rhombohedral VTi2Se6 [R-3]; LDA; net magnetization 0.11 Bohr magnetons per atom
rhombohedral NiPd2Pt3Sb6 [R-3]; PBEsol; K_0 131 GPa
Au10SnGe [P-1]; HSE12; calculated energy gap 0.00 eV
rock-salt TiC [Fm-3m]; HISS; N(E) within ~0.2 eV of E_F 0.081 states/eV per atom
tetragonal Y4MoAl3 [I4/mmm]; PBEsol; volume 22.3 Å3/atom
monoclinic Ba3Sr3As2PBr3 [Cm]; PBEsol (remark: doubtful); harmonic average of the effective mass of holes over crystal directions 1.911 m_e
orthorhombic Nb2Ti2CN2 [Imm2]; PBEsol; N(E) within ~0.2 eV of E_F 0.472 states/eV per atom; G_H 145.1 GPa; polycrystalline Young's modulus (Hill) 367.3 GPa; polycrystalline Poisson's ratio ν (Hill average) 0.266; polycrystalline longitudinal elastic wave velocity v_l 8.241 km s⁻¹; transverse acoustic velocity v_T in polycrystalline form 4.656 km s⁻¹
trigonal Ta2CrRh9 [P-3m1]; PBEsol; wavenumber of the lowest-lying optical phonon at the Brillouin zone centre (negative if imaginary) 99.50 1/cm
tetragonal AgTaF6 [P4_2/mcm]; GW (G0W0@HSE06); calculated smallest direct gap 7.847 eV
orthorhombic AgCuAu2 [Pmm2]; PET-OMAD-S (machine-learned potential); volume 15.6 Å3/atom
orthorhombic ordered In0.5Ga0.5P0.5Sb0.5 [Pmm2], +1% (100) biaxial strain; r2SCAN; wavenumber of the lowest-lying optical phonon at the Brillouin zone centre (negative if imaginary) 58.56 1/cm; average κ_L at room temperature 18.64 W/(m·K); directionally averaged lattice thermal conductivity at room temperature without isotope scattering 18.93 W/(m·K)
Pd3Ni3GeSi2 [P-6]; LAK; N(E) within ~0.2 eV of E_F 0.267 states/eV per atom
rutile SnO2 [P42/mnm], -3% uniaxial strain along [110]; mBEEF; calculated smallest direct gap 1.852 eV; vs experiment: SnO2 (P42/mnm): band gap 3.5 eV (n-type electrode)
rhombohedral NbMo4 [R-3m]; HISS; volume 15.7 Å3/atom
scheelite-type CaMoO4 [I4_1/a], +1% (001) biaxial strain; SCAN; volume 13.0 Å3/atom; vs experiment: unstrained CaMoO4 (I41/a): volume 12.99 Å³/atom (298 K, diffraction)
Zn5NiO6 [C2/m], +1.5% shear strain between [100] and [010]; rigid-ion Morse (force field); strain energy per atom 0.740 meV atom⁻¹; shear stress τ 1.740 GPa
hexagonal Zr3Sn [P6_3/mmc]; HSE06; wavenumber of the lowest-lying optical phonon at the Brillouin zone centre (negative if imaginary) 52.18 1/cm
MgCd3S3Se [P3m1], at 4 GPa; LDA; volume 22.8 Å3/atom
cubic CaYCuSi [F-43m]; PET-OMat-S (machine-learned potential); polycrystalline longitudinal elastic wave velocity v_l 4.968 km s⁻¹; transverse acoustic velocity v_T in polycrystalline form 2.852 km s⁻¹; Debye temperature Θ_D from the average sound velocity 338.1 K
tetragonal ordered CuIn0.5Al0.5Te2 [I-4]; PBEsol; Debye temperature Θ_D from the average sound velocity 219.1 K
InGaSb2O8 [P-1]; r2SCAN; harmonic average of the effective mass of holes over crystal directions 1.491 m_e; frequency of the highest optical mode at Γ in the computed cell 787.9 1/cm; energy relative to the composition-weighted average of GaSbO4 and InSbO4 in their P21/c forms 15.23 meV atom⁻¹
monoclinic Ag2HgSiSTe3 [Cm]; B3LYP; calculated energy gap 1.29 eV
tetragonal HfNb2Ru3 [P4/mmm]; PET-OMat-S (machine-learned potential); volume 16.4 Å3/atom
monoclinic ordered Mg0.5CdZn0.5SO [Pm]; PBEsol; average electron effective mass 0.16 m_e
trigonal ordered In0.5Al0.5As0.25P0.75 [P3m1]; HSE06; volume 23.6 Å3/atom
trigonal In3N2As [P3m1]; HSE06; volume 19.1 Å3/atom
CdZn2S3 [I-4m2]; DSH; calculated energy gap 3.23 eV
NbTa3 [P4/mmm]; PBEsol (remark: without LO-TO splitting); highest phonon wavenumber at q = 0 (without LO–TO splitting) 197 1/cm
trigonal CaYAg2Ge2 [P-3m1]; r2SCAN; N(E) within ~0.2 eV of E_F 0.484 states/eV per atom; G_H 40.27 GPa; polycrystalline Young's modulus (Hill) 100.6 GPa; C11 155.1 GPa; C12 53.47 GPa; C13 37.34 GPa
rhombohedral CaAl2B2O7 [R32]; r2SCAN; average electron effective mass 0.54 m_e
tetragonal Ba2HFCl2 [P-4m2]; RPA@r²SCAN; formation energy per atom -2.72 eV/atom
trigonal ordered In0.5Ga0.5As0.75Sb0.25 [P3m1]; PET-OMat-S (machine-learned potential); G_H 23.91 GPa; polycrystalline Young's modulus (Hill) 61.31 GPa; C11 75.86 GPa; C12 32.14 GPa; C13 27.20 GPa; C33 98.99 GPa